DFT results

- CaCo2As2 [I4/mmm]: GGA-PBE mean atomic volume 16.6 Å³/atom
- CsKNa2Se2 [P-4m2]: r²SCAN+D3(BJ) mean atomic volume 35.4 Å³/atom
- Ag6NbVO8 [C2]: GGA-PBEsol mean atomic volume 14.4 Å³/atom
- Sc3Al2InN6 [Cm]: GGA-PBEsol mean atomic volume 10.5 Å³/atom
- scandium aluminate (ScAlO3) [R3c]: GGA-PBEsol mean atomic volume 9.8 Å³/atom [experimental value: ScAlO3 (Pnma): volume 9.30 Å³/atom (293 K, diffraction)]
- RbK5Cl6 [C2/m]: SevenNet-l3i5 (machine-learned potential) mean atomic volume 33.5 Å³/atom
- ZnInGaTe4 [I-4]: GGA-PBE mean atomic volume 33.2 Å³/atom
- HfMoSi [Pnma]: MACE-MPA-0 (machine-learned potential) mean atomic volume 16.5 Å³/atom
- Mg2AgAu [Fm-3m]: r²SCAN mean atomic volume 17.6 Å³/atom
- TiO2 [Pnma]: Buckingham (force field) (remark: doubtful: it relaxed to a cell whose proportions differ from the given one's by over 8%) mean atomic volume 17.2 Å³/atom [experimental value: TiO2 (P42/mnm): volume 10.40 Å³/atom (diffraction)]
- VMoN2 [P-3m1]: PET-OMat-S (machine-learned potential) mean atomic volume 9.4 Å³/atom
- ordered Mg0.25Zn0.75O [Amm2]: CHGNet 0.3.0 (machine-learned potential) mean atomic volume 12.9 Å³/atom
- tetragonal germanium arsenide: PET-MAD-S 1.6 (machine-learned potential) mean atomic volume 20.4 Å³/atom
- Th2CoAu3 [P-6m2]: PET-OMat-S (machine-learned potential) mean atomic volume 22.1 Å³/atom
- Mg2Zn2SeTe3 [Pmm2]: WC mean atomic volume 29.5 Å³/atom
- Si2GeSn [R3m]: PET-OMat-S (machine-learned potential) mean atomic volume 24.7 Å³/atom
- hexagonal rhenium diboride: GGA-PBEsol mean atomic volume 9.0 Å³/atom [experimental value: volume 9.08 Å³/atom (diffraction)]
- ordered Ga0.5Al0.5P [P3m1]: GGA-PBEsol mean atomic volume 20.3 Å³/atom
- SnSi2Ge3 [F222]: GFN1-xTB (tight binding) mean atomic volume 24.5 Å³/atom
- AlB2P2Sb [P3m1]: GGA-PBE mean atomic volume 17.0 Å³/atom
- InAl2Sb3 [P3m1]: PET-MAD-S 1.6+D3(BJ) (machine-learned potential) mean atomic volume 30.7 Å³/atom
- W2Ag [Fmmm]: GGA-PBE mean atomic volume 16.6 Å³/atom
- cobalt (Co) [Fm-3m]: GGA-PBEsol mean atomic volume 10.5 Å³/atom [experimental value: volume 11.13 Å³/atom (291 K, diffraction)]
- Ti8AlVC3N3 [P3m1]: PET-OMAD-S (machine-learned potential) mean atomic volume 11.3 Å³/atom